Simulation summary

formula  space group  case  method  remark  result  experiment
tetragonal Sr₂IrZnC  #123  -  HSE06  doubtful: it includes the strain energy of another functional's geometry  formation energy -0.19 eV/atom  -
trigonal LaZrPd₂Ge₂  #164  -  r2SCAN  -  crystallographic density D_x 8.068 g/cc; average nearest-neighbor distance 2.716 angstrom; a 4.385 angstrom; c 7.271 angstrom; average distance from the Pd site to its 7 nearest neighbors 2.731 angstrom  -
COS  R3m  at 4.5 GPa  HSE06+D3  -  a 5.540 angstrom; c 5.538 angstrom; crystallographic density D_x 2.033 g/cc; average nearest-neighbor distance 1.287 angstrom; shortest O nearest-neighbour distance 1.161 angstrom; longest O–X distance (X = first-shell neighbor) 1.161 angstrom  COS (F0_2, R3m) at ambient pressure: a = 6.21, c = 5.87 Å (below 135 K)
cubic Ru₂GeSi  #225  -  HSE06  -  calculated E_gap 0.00 eV  RuSi0.5Ge0.5 (alloy, P213): band gap = 0.2 eV (electrical transport)
hexagonal Mo₂Si  #189  -  r2SCAN  -  mean atomic volume 14.5 Å^3/atom  -
Y2ZnGa3  P3m1  -  r²SCAN+SOC  -  electronic density of states near the Fermi level (within about 0.2 eV) 0.469 states/eV per atom  -
tetragonal Li₂PbGeS₄  #121  +2.4% uniaxial strain along [001]  PBEsol  -  E(ε) − E(0) 1.213 meV/atom; uniaxial normal stress (compression negative) 0.765 GPa  -
CsCl-type RuAl  -  -  LDA  -  mean atomic volume 12.9 Å^3/atom  volume = 13.39 Å³/atom (diffraction)
orthorhombic VAl  #63  -  r2SCAN  -  mean atomic volume 14.2 Å^3/atom  -
2H-BaNiO₃  -  -1.5% biaxial strain in the (10-10) plane  PBEsol  doubtful  mean high-frequency relative permittivity 6.361; mean long-wavelength refractive index 2.522  -
trigonal Li₃LuAs₂  #164  -  PBEsol  -  single-crystal elastic constant C44 52.27 GPa; VRH Poisson's ratio 0.167; aggregate compressional wave velocity V_P 4.667 km/s; shear sound speed (polycrystalline) 2.950 km/s; θ_D^el 380.1 K  -
tetragonal CuHg₂GaTe₄  #82  -  PBEsol  -  B_0 48 GPa  -
hexagonal CaPdO₃  #182  -  LDA  doubtful  average electron effective mass 1.96 m0  -
cubic Ni₂GeO₄  #227  at 8 GPa  HSE06  -  lowest zone-centre optic mode frequency (negative when imaginary) 173.5 cm-1  -
α-rhombohedral B  -  at 5 GPa  PET-OMAD-S (machine-learned potential)  -  polycrystalline shear modulus in the Voigt-Reuss-Hill approximation 218.5 GPa; Hill Young's modulus E_H 486.5 GPa; single-crystal elastic constant C11 477.8 GPa; single-crystal elastic constant C12 67.83 GPa; single-crystal elastic constant C13 52.42 GPa; single-crystal elastic constant C33 592.7 GPa  B (phase not stated) at ambient pressure: shear modulus = 180 GPa (vapour-deposited filament with thin tungsten boride core, amorphous to extremely fine-grained), Young's modulus = 393 GPa
rhombohedral YTiN₂  #166  -  HSE06  without LO-TO splitting  top zone-centre optical mode 604 cm-1  -